{"compound": "KCuH2", "space_group": "C2/m, no. 12", "system": "Mg_Cu, 1 in 8", "method": "DFT (PBEsol)", "lattice constant a [Å]": 11.31, "lattice constant b [Å]": 4.694, "lattice constant c [Å]": 5.670, "mean distance from the doped site to its 4 nearest neighbours [Å]": 1.938, "change in volume per atom [%]": 5.469}
{"compound": "TaIrSi", "space_group": "Pnma, no. 62", "measured": "a = 6.381, b = 3.787, c = 7.268 Å (diffraction, on the paper's own axes)", "method": "r2SCAN meta-GGA", "lattice constant a [Å]": 6.399, "lattice constant b [Å]": 3.782, "lattice constant c [Å]": 7.275}
{"compound": "InSn2Sb3", "space_group": "I4/mmm, no. 139", "method": "r2SCAN meta-GGA", "lattice constant a [Å]": 4.342, "lattice constant c [Å]": 18.26}
{"compound": "Zr6PdSe2", "space_group": "P-62m, no. 189", "method": "r2SCAN meta-GGA", "lattice constant a [Å]": 7.522, "lattice constant c [Å]": 3.697, "density [g/cm³]": 7.440, "mean distance to the nearest neighbour [Å]": 2.792, "shortest distance between two atoms [Å]": 2.671}
{"compound": "LiBr", "space_group": "P42/mnm, no. 136", "system": "S_Br, 1 in 16", "method": "r2SCAN meta-GGA", "lattice constant a [Å]": 6.964, "lattice constant c [Å]": 4.219, "mean distance from the doped site to its 4 nearest neighbours [Å]": 2.484, "change in volume per atom [%]": -0.987}
{"compound": "CrPd2Ag", "space_group": "P4/mmm, no. 123", "method": "r2SCAN meta-GGA", "lattice constant a [Å]": 4.051, "lattice constant c [Å]": 3.755, "density [g/cm³]": 10.04, "mean distance to the nearest neighbour [Å]": 2.762, "mean distance from Ag to its 12 nearest neighbours [Å]": 2.796}
{"compound": "NbOI3", "space_group": "C2", "system": "V substituting for Nb, 1 in 6", "method": "r2SCAN+rVV10", "lattice constant a [Å]": 14.55, "lattice constant b [Å]": 3.918, "lattice constant c [Å]": 12.55, "mean distance from the doped site to its 2 nearest neighbours [Å]": 1.886, "change in volume per atom [%]": -1.239}
{"compound": "Li2ZnGeS4", "space_group": "Pc, no. 7", "system": "Sn_Ge, 1 in 4", "method": "r2SCAN meta-GGA", "lattice constant a [Å]": 6.284, "lattice constant b [Å]": 6.590, "lattice constant c [Å]": 10.07, "mean distance from the doped site to its 4 nearest neighbours [Å]": 2.396, "change in volume per atom [%]": 1.698}
{"compound": "Sr2Pt3AuSi4", "space_group": "P-4m2, no. 115", "system": "Ga_Au, 1 in 4", "method": "r2SCAN meta-GGA", "lattice constant a [Å]": 4.321, "lattice constant c [Å]": 9.972, "mean distance from the doped site to its 4 nearest neighbours [Å]": 2.538, "change in volume per atom [%]": -0.291}
{"compound": "Sc3AuIn2", "space_group": "P4/mmm, no. 123", "system": "Sn_In, 1 in 8", "method": "r2SCAN meta-GGA", "lattice constant a [Å]": 3.356, "lattice constant c [Å]": 11.40, "mean distance from the doped site to its 14 nearest neighbours [Å]": 3.290, "change in volume per atom [%]": 0.071}
{"compound": "Sc5SiTe4", "space_group": "I4/m, no. 87", "method": "r2SCAN meta-GGA", "lattice constant a [Å]": 9.244, "lattice constant c [Å]": 5.774, "density [g/cm³]": 5.137, "mean distance to the nearest neighbour [Å]": 2.754, "shortest distance between two atoms [Å]": 2.603}
{"compound": "Li3TaO4", "space_group": "P2/c, no. 13", "system": "Pt_Li (site 3 of 3), 1 in 12", "method": "DFT (PBEsol)", "lattice constant a [Å]": 5.197, "lattice constant b [Å]": 6.172, "lattice constant c [Å]": 5.109, "mean distance from the doped site to its 6 nearest neighbours [Å]": 2.352, "change in volume per atom [%]": 5.153}
{"compound": "Na2ScSbTe4", "space_group": "P2/m, no. 10", "system": "Pb_Sb, 1 in 4", "method": "r2SCAN meta-GGA", "lattice constant a [Å]": 7.573, "lattice constant b [Å]": 4.315, "lattice constant c [Å]": 7.901, "mean distance from the doped site to its 6 nearest neighbours [Å]": 3.178, "change in volume per atom [%]": 0.558}
{"compound": "ScTaFe4", "space_group": "F-43m", "method": "r2SCAN meta-GGA", "lattice constant a [Å]": 6.940}
{"compound": "ordered MgSi0.5Ge0.5O3", "space_group": "P1, no. 1", "method": "r2SCAN meta-GGA", "lattice constant a [Å]": 2.887, "lattice constant b [Å]": 5.834, "lattice constant c [Å]": 6.645}
{"compound": "cubic perovskite CsSrF3", "system": "Sc_Sr, 1 in 8", "method": "r2SCAN meta-GGA", "lattice constant a [Å]": 4.722, "mean distance from the doped site to its 6 nearest neighbours [Å]": 2.179, "change in volume per atom [%]": -2.588}